According to PET-OMat-S (machine-learned potential), lithium aluminum disulfide (P3m1, No. 156) (ε_biax = +1.5% in the (0001) plane) has a lowest q = 0 optical phonon frequency ν_opt (minus sign if imaginary) of 92.01 cm^-1. At the PET-OMat-S (machine-learned potential) level, indium nitride (F-43m, No. 216) (ε_biax = -2% in the (001) plane) shows a lowest q = 0 optical phonon frequency ν_opt (minus sign if imaginary) of 439.0 cm^-1. At the DFT-PBE level, iridium monosilicide (P2_13, No. 198) shows a lowest q = 0 optical phonon frequency ν_opt (minus sign if imaginary) of 114.9 cm^-1. According to DFT (r2SCAN), a 2D sheet of SiTeTi has a lowest q = 0 optical phonon frequency ν_opt (minus sign if imaginary) of 68.28 cm^-1. In the lab, ScN (Fm-3m) shows an electronic permittivity of 8.3 (film, spectroscopic ellipsometry). In the lab, unstrained ScN (Fm-3m) shows a refractive index of 2.46. At the DFT (r2SCAN) level, ScN (P63mc) (on the lattice of GaN) shows a lowest q = 0 optical phonon frequency ν_opt (minus sign if imaginary) of 123.0 cm^-1, a ⟨ε_∞⟩ of 6.282, a polarization-averaged long-wavelength refractive index of 2.506 and a Δn (n_e − n_o) of 0.044. According to DFT-PBE, trigonal Te (P3121) (-1% biaxial strain in the (0001) plane) has a lowest q = 0 optical phonon frequency ν_opt (minus sign if imaginary) of 80.89 cm^-1. At the PET-OMat-S (machine-learned potential) level, Ge3N8Sn3 (R3, No. 146) shows a lowest q = 0 optical phonon frequency ν_opt (minus sign if imaginary) of 90.90 cm^-1. At the Tersoff (force field) level, Ge3Si5 (Pmm2, No. 25) (ε_biax = +1% in the (001) plane) shows a lowest q = 0 optical phonon frequency ν_opt (minus sign if imaginary) of 117.6 cm^-1.